How well do first-principles methods describe C16H14IN3O2 (P1)?

Volume: calculated: r²SCAN+D3(BJ) 10.36 Å³/atom; r²SCAN+rVV10 10.22 Å³/atom | measured: 10.90 Å³/atom (293 K, diffraction)